Calculated properties

With PET-MAD-S 1.6 (machine-learned potential), we obtain for ZnSiCl6 (#148) a V/N of 20 Å^3/atom. Calculations on fcc elemental silver ((111) plane strained biaxially by -0.75%) with PBEsol (remark: doubtful: the k-mesh, or the interpolation on it, may be too coarse) yield a V/N of 16 Å^3/atom. In the lab, unstrained Ag (Fm-3m) shows a volume of 17.06 Å³/atom (diffraction). With PBEsol, we obtain for Ru4CoCu3Al8 (#38) a V/N of 13 Å^3/atom. With r²SCAN, we obtain for Ta5CN4 (#166) (at 3 GPa) a V/N of 11 Å^3/atom. With rigid-ion Morse (force field), we obtain for Zr3GeO8 (#121) (+0.8% [001] uniaxial strain) a V/N of 11 Å^3/atom. As measured, unstrained Zr3GeO8 (I-42m) has a volume of 10.91 Å³/atom (diffraction). Calculations on MoRh6Sn (#123) ((001) plane strained biaxially by -1%) with r²SCAN yield a V/N of 14 Å^3/atom. Calculations on CoPd5 (#155) with PET-OMat-S (machine-learned potential) yield a V/N of 15 Å^3/atom. Calculations on Hf2Ir2Co2InGa (#115) (P-4m2 ordering, 33% unlike pairs) with PBEsol yield a V/N of 15 Å^3/atom. With HSE06+D3, we obtain for He (helium) (#194) (at 1.5 GPa) a V/N of 10 Å^3/atom. With PET-OMat-S+D3(BJ) (machine-learned potential), we obtain for ordered GaSe0.5S0.5 (#160) a V/N of 23 Å^3/atom. Calculations on SrCu2O2 (#141) ((001) plane strained biaxially by +2%) with r²SCAN yield a V/N of 15 Å^3/atom. With PET-OMAD-S (machine-learned potential), we obtain for MgNbPt2 (#123) a V/N of 16 Å^3/atom.